First-principles data

NbScP₂Br₂ in Pm, monoclinic, free-standing 2D crystal, 1-layer slab by PBE+D3(BJ) => mean distance to the closest neighbouring atom 2.511 angstrom, vertical distance between the top and bottom atoms 3.158 angstrom, a-axis length 3.641 angstrom, lattice constant b 6.585 angstrom
ZnBeSe₂ in R3m, rhombohedral, neutral H interstitial defect (Hᵢ), 28 atoms/cell by PBE => net spin magnetic moment per cell 1 μB, maximum local spin moment 0.154 μB
InTe in C2/m, monoclinic, (110) surface, 16.6 Å slab by r²SCAN => theoretical smallest direct gap 0.713 eV [experiment: bulk InTe (I4/mcm): band gap = 0.22 eV (polycrystal, optical absorption)]
BiBa₂SbS₆ in C2/m, monoclinic by PBE => enthalpy of formation -0.93 eV/atom
SiGe7 in Cmm2, neutral Si interstitial, under -1% of biaxial strain in the (110) plane, 32-atom cell by PBEsol => maximum host-atom displacement 2.371 angstrom
MnZnCl4, sheet by PBE => a-axis length 3.651 angstrom, lattice constant b 6.342 angstrom, mean distance to the closest neighbouring atom 2.505 angstrom, vertical distance between the top and bottom atoms 2.767 angstrom, average distance between Mn and its 6 nearest neighbours 2.541 angstrom
AlGaIn₂O₆ in R3, rhombohedral by PBEsol => a-axis length 5.177 angstrom, cell parameter along the c axis 14.05 angstrom
CdZn6O7 in C2/m, neutral Zn vacancy (site 2 of 3), 42-atom cell, from the pure elements by SevenNet-0 (machine-learned potential) => defect formation enthalpy ΔHf 3.01 eV
VO2, (100) film, about 9 Å thick, with Se for the outermost O by PBE+U => total magnetic moment per atom 0.42 μB per atom
MoNbTaSi₆ in P2, monoclinic, neutral vacant Nb site (VNb), 36-atom supercell, referenced to the pure elements by r²SCAN (remark: doubtful: it includes the strain energy of another functional's geometry) => defect formation enthalpy ΔHf 3.69 eV
InGaSe2 in R3m, sheet, 1 layer by revPBE+D3(BJ) => enthalpy of formation -0.39 eV/atom
NiPtGe₂ in Pmc2₁, orthorhombic by PBEsol (remark: doubtful: it includes the strain energy of another functional's geometry) => enthalpy of formation -0.43 eV/atom
PtHfS₂Te₂ in Pm, monoclinic, free-standing 2D crystal, 2-layer slab by PBE+D3(BJ) => mean distance to the closest neighbouring atom 2.528 angstrom, vertical distance between the top and bottom atoms 9.403 angstrom, mean spacing of neighbouring layers 6.046 angstrom
Cs2Rb2Au7Sn2 in R3m by PBEsol+D3(BJ) (remark: doubtful: it includes the strain energy of another functional's geometry) => enthalpy of formation -0.24 eV/atom
Cs4HfZrI8Br4 in C2/m by PBEsol => density 4.882 g cm⁻³, mean distance to the closest neighbouring atom 3.014 angstrom, a-axis length 13.70 angstrom, lattice constant b 8.121 angstrom, cell parameter along the c axis 13.69 angstrom, conventional-cell β 107.4 degrees
Al₃InZn₂O₈ in Cm, monoclinic, neutral vacant Al site (VAl) (site 2 of 3), 28 atoms/cell by r²SCAN => net spin magnetic moment per cell 3 μB, maximum local spin moment 0.481 μB